{"compound": "spinel MnV2O4", "method": "rVV10", "volume [Å³/atom]": 11.0, "lab value": "volume = 11.04 Å³/atom (diffraction)"}
{"compound": "hexagonal close-packed Zn", "method": "vdW-DF3-opt2", "volume [Å³/atom]": 15.0, "lab value": "volume = 15.21 Å³/atom (diffraction)"}